First-principles data

When cubic In4Se3S [Pm-3m] is calculated with SCAN (remark: doubtful: it includes the strain energy of another functional's geometry), the formation energy from the elements is -0.48 eV atom⁻¹. When orthorhombic CuSn4 [Ccce] is calculated with PBE+D3(BJ), the wavenumber of the lowest-lying optical phonon at the Brillouin zone centre (negative if imaginary) is -62.33 cm^-1. When the (0001) beta-Ge3N4 surface (4.6 Å film) is calculated with DFT-PBEsol, the nearest-neighbor distance averaged over all atoms is 1.804 angstrom, the film thickness (nucleus to nucleus) is 3.878 angstrom and the shortest nearest-neighbor distance is 1.750 angstrom. We ran PBE+D3(BJ) on rhombohedral AsP3 [R-3m] and found that its formation energy from the elements is 0.01 eV atom⁻¹. When the (001) cubic Ta surface [Im-3m] (5.0 Å film) is calculated with DFT-PBEsol, the work function φ is 3.82 eV. Measurements on the (001) surface of Ta (Im-3m) find a work function of 4.15 eV (single crystal, (001) face). We ran DFT-PBEsol on C replacing N in tetragonal InYAl2N4 [P-42m] (12.5% C) and found that its a-axis lattice constant is 4.703 angstrom, its unit-cell edge length c is 4.878 angstrom, its average distance from the dopant site to its 4 nearest neighbors is 2.115 angstrom and its per-atom volume change ΔV/V0 is 1.436 %. We ran DFT-PBEsol on As replacing O (site 2 of 3) in orthorhombic tridymite (SiO2) [C2221] (12.5% As) and found that its net spin magnetisation per cell is 1 μB and its largest local magnetic moment (spin contribution) is 0.398 μB. When an atomically thin sheet of β-GaS [P63/mmc] (2 layers) is calculated with DFT-HSE06, the ionization potential is 6.50 eV. As measured, GaS (P63/mmc) has an ionisation energy of 6.5 eV (ultraviolet photoemission in ultrahigh vacuum). When the (110) zinc-blende CdS surface (8.3 Å film) is calculated with DFT-PBEsol, the nearest-neighbor distance averaged over all atoms is 2.472 angstrom, the film thickness (nucleus to nucleus) is 6.555 angstrom and the shortest nearest-neighbor distance is 2.457 angstrom. We ran DFT-PBEsol on GaAlSe3 [Cm] and found that its volume per atom is 22.1 Å³/atom. When the (100) orthorhombic Hf2Al3 surface [Fdd2] (9.5 Å film) is calculated with r2SCAN+rVV10, the work function φ is 4.04 eV. When the (100) PbFCl-type SrFBr surface (10.4 Å film) is calculated with PBE0@PBE, the E_vac − E_CBM is 1.05 eV. When an atomically thin sheet of trigonal MgAl2H8 [P-3m1] (1 layer) is calculated with PBE+D3(BJ), the cleavage energy Ecl is 0.37 J/m2. When the (010) orthorhombic NbWMo2 surface [Cmmm] (9.0 Å film) is calculated with DFT-PBE, the work function φ is 4.74 eV. When the (110) Heusler FeCo2Ge surface [Fm-3m] (6.0 Å film) is calculated with DFT-PBE, the electronic density of states near the Fermi level (within about 0.2 eV) is 0.716 states/eV per atom, the spin polarization P close to the Fermi level is -18.90 % and the largest local magnetic moment (spin contribution) is 2.981 μB. When the (100) orthorhombic HfZrO4 surface [Pmmn] (7.2 Å film) is calculated with DFT-PBEsol, the E_vac − E_CBM is 2.35 eV.